At the HISS level, monoclinic Be₂SnGeP₂As₂ (C2, monoclinic) shows a theoretical smallest direct gap of 1.883 eV.
At the r²SCAN level, tetragonal TaFeRh₂ (P4/mmm, tetragonal) shows a density of states within about 0.2 eV of the Fermi level of 0.449 states/eV per atom, a mean Fermi velocity of 4.659 10⁵ m/s, a spin polarisation near the Fermi level of -68.03 % and a largest spin moment on one atom of 2.847 μB.
According to PET-OMAD-S (machine-learned potential), monoclinic Mg₄Pt₃AuGa₂ (C2, monoclinic) (+3% biaxial strain in the (001) plane) has an energy relative to the unstrained cell of 13.43 meV/atom and a mean in-plane stress, positive in tension of 3.999 GPa.
According to GGA-PBEsol, rhombohedral Ba₄CaTe₅ (R3̄m, rhombohedral) has a long-wavelength refractive index (mean over directions) of 2.540.
At the DD-r2SCANH level, tetragonal MgGa₂Te₄ (P4̄2m, tetragonal) shows a theoretical smallest direct gap of 1.693 eV.
At the GGA-PBEsol level, monoclinic Cu₂In₂STe₃ (C2, monoclinic) shows a shear modulus (Hill average) of 21.88 GPa, a Young's modulus (Hill average) of 58.06 GPa, a highest zone-centre vibration of the computed cell of 293.5 cm⁻¹, a Poisson's ratio (Hill average) of 0.327, a longitudinal speed of sound in a polycrystal of 3.793 km/s and a transverse speed of sound in a polycrystal of 1.924 km/s.
At the r²SCAN level, orthorhombic GeSiO₄ (Cmmm, orthorhombic) (at 16 GPa) shows a longest distance from Ge to its first shell of neighbours of 1.869 Å and a change in volume of -4.958 %.
At the BLYP+SOC level, tetragonal KZn₂GaSe₄ (I4̄, tetragonal) shows a theoretical band gap of 0.4 eV.
According to HSE, BaSrTlTaO6 (F-43m) has a mean electron effective mass of 0.36 electron masses.
According to HSE, tetragonal NbCrN (P4/nmm, tetragonal) has a volume of 11 Å³ per atom. Experiment gives NbCrN (P4/nmm) a volume of 11.36 Å³/atom (diffraction).
According to GGA-PBEsol, hexagonal BaCaBiH (P6̄m2, hexagonal) has a theoretical band gap of 0.5 eV.
According to HSE, orthorhombic Sc₂Cu₂Zn (Immm, orthorhombic) has a theoretical band gap of 0.0 eV.
According to LDA, tetragonal Al₃ZnIn₂ (P4/mmm, tetragonal) (remark: doubtful) has a density of states within about 0.2 eV of the Fermi level of 0.394 states/eV per atom.
According to r2SCAN+D4, CuPN2 (I-42d) (-3.6% uniaxial strain along [001]) has a mean electronic relative permittivity of 6.015, a long-wavelength refractive index (mean over directions) of 2.453 and a birefringence (extraordinary less ordinary index) of -0.054.
According to HSE, LiSrP (R-3m) has a theoretical band gap of 2.1 eV.
According to r²SCAN, monoclinic GeSi₃ (Cm, monoclinic) (remark: without LO-TO splitting) has a highest zone-center phonon frequency of 501 cm⁻¹. When Si0.75Ge0.25 (diamond-type random alloy, Fd-3m) is measured, the highest zone-centre phonon is 502 cm⁻¹ (film, 300 K, Raman scattering).